crystal; symmetry; case; functional; result; expt.
Ru2TiSb; I4/mmm; -; PBE; total magnetic moment per atom 0.23 μB per atom; -
K2SiP2; Ibam; -; HSEsol; "calculated direct gap E_g^dir 2.51 eV; ρ 2.11 g/cc"; -
TaO2F; P4/mmm; -; r²SCAN; "ρ 6.37 g/cc; cohesive energy E_c 6.75 eV per atom"; -
K2CuP; Cmcm; -; r²SCAN; ion-clamped dielectric constant (r²SCAN) 5.67; -
LiTl3MnCl6; R-3m; -; r²SCAN+U+rVV10; total magnetic moment per atom 0.00 μB per atom; -
ThFe2P2; I4/mmm; -; r²SCAN+rVV10; calculated energy gap 0.00 eV; -
Ag3AsCl6; C2/m; -; r²SCAN; volume per atom 25.2 A^3/atom; -
NaNiFeF7; C2/c; -; r²SCAN+U; "max. atomic moment 4.06 μB; saturation magnetisation μ_0M_s 0.00 T; min(E_non-FM) − E_FM -41 meV per magnetic atom"; -
Na4SnO4; P-1; -; r²SCAN; volume per atom 14.8 A^3/atom; volume 15.05 Å³/atom (293 K, diffraction)
Ba2PbTiO5; P4mm; -; r²SCANh; total magnetic moment per atom 0.00 μB per atom; -
Li3Pd; Fm-3m; -; r²SCAN; volume per atom 14.5 A^3/atom; volume 14.80 Å³/atom (diffraction)
SnBr2; Pmn21; -; r²SCAN+rVV10; "ρ 4.56 g/cc; ΔE vs. competing phases 47 meV/atom; cohesive energy E_c 2.93 eV per atom"; SnBr2 (Pnma): density 4.92 g/cm³, cohesive energy 2.71 eV per atom (heats of formation)
tetragonal RbCrF3 perovskite; -; -; r²SCAN+rVV10; "max. atomic moment 3.08 μB; saturation magnetisation μ_0M_s 0.00 T; min(E_non-FM) − E_FM -5 meV per magnetic atom"; -
Na2Ge3P3; C2/m; -; r²SCAN; total magnetic moment per atom 0.00 μB per atom; -
AgNiF3; Imm2; -; r²SCAN+U; "max. atomic moment 1.75 μB; saturation magnetisation μ_0M_s 0.00 T; min(E_non-FM) − E_FM -13 meV per magnetic atom"; -
Na2Pb3; P4132; -; r²SCAN; volume per atom 28.7 A^3/atom; -
Sr2CoSbO6; P-1; -; r²SCAN+U; total magnetic moment per atom 0.00 μB per atom; -
LaCo2Cu3; P6/mmm; -; PBE; "ρ 8.24 g/cc; ΔE vs. competing phases 107 meV/atom; cohesive energy E_c 4.16 eV per atom; DOS at the Fermi level 0.93 per eV per atom"; -
post-perovskite Mn2O3; Cmcm; -; r²SCAN+U+rVV10; volume per atom 9.4 A^3/atom; Mn2O3 (Ia-3): volume 10.44 Å³/atom (diffraction)
MnSiN2; Pna21; -; r²SCAN; "ρ 4.31 g/cc; ΔE vs. competing phases -48 meV/atom; cohesive energy E_c 5.41 eV per atom"; density 4.22 g/cm³ (β-NaFeO2 type, directly measured, not X-ray)
RbZnP; P63/mmc; -; PBE; formation energy from the elements -0.44 eV per atom; -
PbPd2O6; R-3; -; r²SCAN+rVV10; volume per atom 12.0 A^3/atom; -
KVCl3; P63/mmc; -; PBE; formation energy from the elements -1.56 eV per atom; KVCl3 (phase not stated): formation enthalpy -235.1 kcal/mol, or -2.039 eV/atom
CaAlGe; P-6m2; -; PBE; formation energy from the elements -0.44 eV per atom; -
Li4RhO4; P42/mcm; element: Rh; PBEsol+U+V (U and V by linear response); maximum local magnetic moment (PBEsol+U+V) 1.39 μB; -
Li2CuTaSe4; Pma2; -; HSE06; calculated energy gap 2.87 eV; -
CoAsO4; P2/c; no spin; r²SCAN+U; "shear modulus G 160 GPa; Young's modulus E 396 GPa"; -
RbLi3GeO4; P-1; -; HSE06; calculated energy gap 5.53 eV; -
ZrIrGa; P-62m; -; PBE; total magnetic moment per atom 0.00 μB per atom; -
Lu5IrTl2; I4/mcm; -; r²SCAN; formation energy from the elements -0.55 eV per atom; -
Ni2TeO6; P42/mnm; -; r²SCAN+U; "ρ 6.22 g/cc; DOS at the Fermi level 0.173 per eV per atom"; -
Y2CI; P-3m1; -; r²SCAN+rVV10; calculated energy gap 0.00 eV; -